Formula; System; Method; Calculated smallest direct gap [eV]; measured
SeSn₂Te; two-dimensional crystal; GW (G0W0@PBE); 0.681; -
face-centered cubic argon; at 4 GPa; B1WC; 10.65; Ar (Fm-3m) at ambient pressure: band gap 14.15 eV